formula  space group  case  method  remark  result  experiment
TaZr2W4Al  P4/mmm  -  SCAN  -  computed band gap 0.00 eV  -
cubic perovskite BZO  -  (110) plane strained biaxially by +1.6%  CHGNet 0.3.0 (machine-learned potential)  -  volume 15.7 Å³ per atom  unstrained BaZrO3 (Pm-3m): volume = 14.73 Å³/atom (diffraction)
rutile ferrous fluoride  P4$_{2}$/mnm  +1.12% shear deformation between [110] and [001]  MACE-MPA-0 (machine-learned potential)  -  energy relative to the unstrained cell 0.141 meV/atom; shear stress 0.315 GPa  -
A-gadolinium(III) oxide  -  under uniaxial strain of +2.4% in the [0001] direction  PBEsol+U  -  net magnetic moment 2.80 μB per atom  -
Ca1 Cd1 F4  P4/mmm  ε$_{biax}$ = +1.6% in the (100) plane, all other strains zero  DFT-LDA  -  computed band gap 3.91 eV  -
Cd1 S1 Se1 Zn1  Pmm2  (010) plane strained biaxially by +2%  GGA-PBE  -  lattice constant a 4.156 Å; lattice constant b 4.059 Å; lattice constant c 6.004 Å; density 4.736 g/cm³; mean distance to the nearest neighbour 2.486 Å; shortest distance from Se to its first shell of neighbours 2.494 Å  -
hcp Mn  P63/mmc  -  r²SCAN  -  volume 10.4 Å³ per atom  Mn (I-43m): volume = 12.21 Å³/atom (298 K, diffraction)
MgCdZnTe3  P3m1  -  GGA-PBEsol  doubtful  mean electronic relative permittivity 7.879; long-wavelength refractive index (mean over directions) 2.807  -
Al6 Pt6 W1  Cm  ε$_{biax}$ = -3% in the (001) plane, all other strains zero  r²SCAN  -  density of states within about 0.4 eV of the Fermi level 0.358 states/eV per atom  -
In4 Pt1  Im-3m  -  RPBE  doubtful  density of states within about 0.2 eV of the Fermi level 0.595 states/eV per atom  -
Mo1 O6 W1  -  ultrathin sheet, strained +4.5% along both in-plane axes  GGA-PBE  doubtful  electron affinity 6.98 eV  -
S4 Sn1 Ti1  I-4m2  1.5 GPa  GGA-PBE  -  change in volume -2.523 %  -
Ga1 In1 Sb2  Pmc2$_{1}$  -  GGA-PBE  without LO-TO splitting  highest zone-center phonon frequency 200 cm⁻¹  -
As1 B2 N1  P-6m2  constrained to the B$_{2}$NP lattice  r²SCAN+rVV10  -  computed band gap 0.28 eV  -
C2 Si1 Ti1  R3m  under uniaxial strain of -2% in the [0001] direction  PET-OMat-S (machine-learned potential)  -  lowest optical phonon at the zone centre (negative if imaginary) 157.6 cm⁻¹  -
Al4 As1 Sb3  P-43m  -  PET-OMat-S (machine-learned potential)  -  bulk modulus 52 GPa  -